First-principles data

formula; space group; system; lab value; method; remark; result
CCaNSb; No. 160; -; -; DFT-PBEsol; -; cell volume per atom 22.7 A^3/atom
ScPb2SbO6; P4/mmm; -; -; hybrid DFT (HSE06); -; computed VBM–CBM gap 3.39 eV
beta-AlNi; -; -; volume 11.96 Å³/atom (diffraction); PET-OMat-S (machine-learned potential); -; cell volume per atom 12.0 A^3/atom
ordered Cd₀.₇₅Zn₀.₂₅S; No. 215; +4.5% shear strain between [001] and [110]; -; HSE06@PBE; -; computed E_g^dir 2.210 eV
ordered W₀.₅Mo₀.₅SSe; No. 156; +2% uniaxial strain along [11-20]; W0.5Mo0.5SSe (alloy, P63/mmc): optical gap 1.74 eV (nanostructure, UV-Vis absorbance); HSE06@PBE; -; computed E_g^dir 2.015 eV
ordered Mg₀.₇₅Zn₀.₂₅O; No. 221; +0.8% biaxial strain in the (001) plane; -; HSE06@PBE; -; computed VBM–CBM gap 3.91 eV
ordered Hf₀.₂₅Ti₀.₇₅O₂; No. 111; on the lattice of HfZr3O8; -; DFT (r2SCAN); -; "minimum optical phonon frequency ω_min at the Γ point (imaginary modes negative) -194.3 cm⁻¹; mean clamped-ion dielectric constant 6.696; isotropically averaged refractive index n(λ → ∞) 2.588"
Ba2ZrTiO6; P4/mmm; -2% uniaxial strain along [001]; unstrained Ba2ZrTiO6 (alloy, Pm-3m): band gap 3.3 eV (diffuse reflectance); hybrid DFT (HSE06); -; computed VBM–CBM gap 3.70 eV
titanium oxide TiO₂; No. 181; -3% biaxial strain in the (0001) plane; unstrained TiO2 (anatase, I41/amd): band gap 3.2 eV; GFN1-xTB (tight binding); -; computed VBM–CBM gap 3.08 eV
manganese oxide MnO; No. 119; -; -; DFT-PBE; doubtful; average DOS within approximately ±0.4 eV of the Fermi level 0.070 states/eV per atom
BaPbZr2O6; Pm; -; -; revTPSS; doubtful: it includes the strain energy of another functional's geometry; ΔE_f -2.91 eV atom⁻¹
2H delafossite CuInO₂; -; -3.6% biaxial strain in the (0001) plane, other dimensions held; -; DFT (LDA); -; minimum optical phonon frequency ω_min at the Γ point (imaginary modes negative) 24.80 cm⁻¹
cadmium tin oxide CdSn₃O₄; No. 99; -; -; DFT (r2SCAN); doubtful: it includes the strain energy of another functional's geometry; ΔE_f -1.19 eV atom⁻¹
ordered HgTe₀.₅S₀.₅; No. 123; -; -; LDA+SOC; doubtful; "average DOS within approximately ±0.2 eV of the Fermi level 0.748 states/eV per atom; average electron speed at the Fermi level 4.110 10⁵ m/s"
ordered MoSe₁.₂₅Te₀.₇₅; No. 156; +1.2% biaxial strain in the (0001) plane; -; PBE+D3(BJ); -; lattice strain perpendicular to the (0001) planes -0.511 %
NbO₈Si₂Zr; No. 119; +1.2% uniaxial strain along [001]; -; DFT-PBEsol; -; "average DOS within approximately ±0.4 eV of the Fermi level 0.250 states/eV per atom; energy relative to the unstrained structure 1.854 meV per atom; uniaxial stress (tension positive) 4.696 GPa"
Mg₃S₂Te; No. 156; -; -; SevenNet-0 (machine-learned potential); -; "Hill shear modulus 16.61 GPa; Hill Young's modulus E_H 44.12 GPa; single-crystal elastic constant C11 70.42 GPa; single-crystal elastic constant C12 33.11 GPa; single-crystal elastic constant C13 26.49 GPa; single-crystal elastic constant C33 72.12 GPa"
ordered AlAs₀.₅Sb₀.₅; No. 156; on the lattice of Ga2AsSb; -; DFT-PBEsol; -; bulk modulus K 64 GPa
CaBi₂Pb intermetallic; No. 123; -0.5% uniaxial strain along [100]; -; DFT (r2SCAN); -; computed VBM–CBM gap 0.00 eV
TiNbAl₂ intermetallic; No. 38; -; -; DFT-PBEsol; -; ΔE_f -0.36 eV atom⁻¹
PtS₂Se₂Zr; -; atomically thin sheet, +0.8% biaxial strain in its plane; -; DFT-PBEsol; doubtful: the k-points may have missed a band edge, or a crossing of bands; electron band mass 0.44 mₑ
NiO; -; sheet, +1.6% uniaxial strain in its plane, at right angles to a shortest lattice vector, other dimensions held; -; CHGNet 0.3.0 (machine-learned potential); -; "energy relative to the unstrained structure 1.222 meV per atom; uniaxial stress (tension positive) 0.538 N/m"
tantalum tungsten molybdenum sulfide TaW₂MoS₈; No. 25; +0.8% uniaxial strain along [100]; -; PBE+D3(BJ); -; "average DOS within approximately ±0.4 eV of the Fermi level 0.218 states/eV per atom; energy relative to the unstrained structure 0.710 meV per atom; uniaxial stress (tension positive) 1.721 GPa"
GeHfN₈Si₄; No. 160; -; -; PET-OMAD-S (machine-learned potential); -; cell volume per atom 9.4 A^3/atom
ordered Hf₀.₅Zr₀.₅SiO₄; No. 119; +2.4% uniaxial strain along [100]; unstrained Hf0.5Zr0.5SiO4 (alloy, I41/amd): highest zone-centre phonon 1014 cm⁻¹ (Raman spectroscopy); DFT-PBE; without LO-TO splitting; maximum zone-center phonon frequency (no LO-TO splitting) 969 cm⁻¹
scandium zinc aluminum carbide ScZnAlC₂; No. 115; -; -; DFT-PBEsol; -; cell volume per atom 13.2 A^3/atom
ordered CsBr₀.₅I₀.₅; No. 123; -0.5% biaxial strain in the (001) plane; -; DFT-PBE; -; static k value 9.5
manganese cobalt phosphide MnCoP; No. 62; -; -; DFT-PBEsol; -; ΔE_f -0.72 eV atom⁻¹
ordered Hg₀.₇₅Zn₀.₂₅Se₀.₂₅Te₀.₇₅; No. 160; on the lattice of Cd3ZnSeTe3; -; AM05; -; computed VBM–CBM gap 0.00 eV
osbornite (NTi); -; -; -; PW91; -; "average DOS within approximately ±0.2 eV of the Fermi level 0.429 states/eV per atom; average electron speed at the Fermi level 6.936 10⁵ m/s"
LaRh₃ intermetallic; No. 166; at 12 GPa; LaRh3 (R-3m) at ambient pressure: a = 5.326, c = 26.46 Å (diffraction); DFT-PBEsol; -; "cell parameter a 5.166 Å; length of lattice vector c 25.77 Å; mass density 11.23 g/cc; average distance from each atom to its closest neighbor 2.681 Å; shortest La–neighbor distance in the first coordination shell 2.983 Å; maximum first-shell La–neighbour separation r_max 3.602 Å"
rock-salt IK; -; at 3 GPa; IK (Fm-3m) at ambient pressure: volume 44.09 Å³/atom (diffraction); DFT (LDA); -; cell volume per atom 34.9 A^3/atom